Q: What does HSE06+D3(BJ) give for monoclinic C6H8N2O2 [P21/c, #14]?
A: The calculated E_gap is 3.25 eV.

Q: What does LDA give for 4H-zinc monosulfide (+3.6% shear strain between [0001] and [1-100])?
A: The calculated E_gap is 1.78 eV.
When unstrained ZnS (4H, P63mc) is measured, the band gap is 3.85 eV.

Task: estimate the mBEEF result for tetragonal HfVO4 [P-421m, #113].
Answer: calculated E_gap 0.40 eV

Q: What does HSE give for hexagonal MgAuP [P63/mmc, #194]?
A: The calculated E_gap is 0.00 eV.

Task: estimate the HSE result for orthorhombic Mo2NbW5 [Cmmm, #65].
Answer: calculated E_gap 0.00 eV

Task: estimate the HSE result for cubic SrAu4Sn [F-43m, #216].
Answer: calculated E_gap 0.00 eV

Task: estimate the HSE result for monoclinic SnGa4S7 [Pc, #7].
Answer: calculated E_gap 3.27 eV
When it is measured, the band gap is 3.1 eV.

Q: What does HSE give for rhombohedral CoRhBr6 [R-3, #148]?
A: The calculated E_gap is 0.00 eV.

Q: What does HSE give for tetragonal Zr2RuPt3Si4 [P-4m2, #115] (at 5 GPa)?
A: The calculated E_gap is 0.00 eV.

Task: estimate the sX-LDA result for orthorhombic Ag2ZnSiS2Te2 [Fmm2, #42].
Answer: calculated E_gap 0.30 eV

Q: What does rev-vdW-DF2 give for tetragonal CoNi4Fe3 [I4/mmm, #139] (on the lattice of CoPt4Fe3) (remark: doubtful)?
A: The calculated E_gap is 0.00 eV.

Task: estimate the TM result for FeCo2Ge [P4/mmm] (-1.6% biaxial strain in the (001) plane).
Answer: calculated E_gap 0.00 eV